Simulation summary

| formula | space group | case | method | remark | result | experiment |
|---|---|---|---|---|---|---|
| L12 PdCu$_3$ | - | +2% axial strain in the [001] direction | LDA (VWN) | - | N(E) within ~0.2 eV of E$_F$ 0.389 states/eV per atom; average Fermi velocity 6.775 10⁵ m/s | - |
| CaIn$_2$O$_4$ (calcium indium oxide) | I4/mmm | - | TASK | - | calculated lowest direct bandgap 2.018 eV | CaIn2O4 (Pnma): band gap 3.2 eV (powder, approximate, RuO2-loaded photocatalyst) |
| ScMnSi | P4/nmm | - | r²SCAN | - | lowest optical-branch frequency at the BZ center (negative for an imaginary mode) 173.6 cm-1 | - |
| CoPd$_5$ | P$\bar{6}$m2 | ε$_{biax}$ = -0.8% in the (0001) plane | vdW-DF | - | N(E) within ~0.2 eV of E$_F$ 1.412 states/eV per atom; spin polarisation of the electronic states near the Fermi level -32.95 %; largest atomic spin magnetic moment 1.978 μ_B | - |
| Hf$_6$Co$_4$Cu$_5$Au | Amm2 | P = 4 GPa | HSE06 | - | calculated band-gap energy 0.00 eV | - |
| Si$_2$SSe$_3$ | C2/m | C2/m configuration, 0% heteroatomic pairs | rVV10 | - | mean atomic volume 27.2 Å³/atom | - |
| Hg2SnSiP4 | C2 | - | mTASK | - | calculated band-gap energy 1.48 eV | - |
| beta-NaFeO2-type zinc germanium dinitride | - | +1.5% axial strain in the [100] direction | mBJ | - | calculated lowest direct bandgap 2.919 eV | unstrained ZnGeN2 (Pna21): band gap 3.2 eV (powder, diffuse reflectance at room temperature) |
| CoPt$_3$Ni$_2$V$_3$ | Imm2 | - | MACE-MPA-0 (machine-learned potential) | without LO-TO splitting | highest-frequency Γ mode without LO–TO splitting 218 cm-1 | - |
| CuPd$_6$Sb$_2$ | P$\bar{6}$2m | - | GGA-PBEsol | - | mean atomic volume 15.8 Å³/atom | - |
| Ti5N4 | I4/m | - | GGA-PBEsol | - | N(E) within ~0.2 eV of E$_F$ 0.541 states/eV per atom | - |
| Sn2Cd3Hg3Se2Te6 | P1 | - | MACE-MPA-0 (machine-learned potential) | - | mean atomic volume 34.5 Å³/atom | - |